KNa2P3O9 (P-1): calculated and measured properties

Volume: calculated: r²SCAN 13.26 Å³/atom | experiment: 13.45 Å³/atom (diffraction)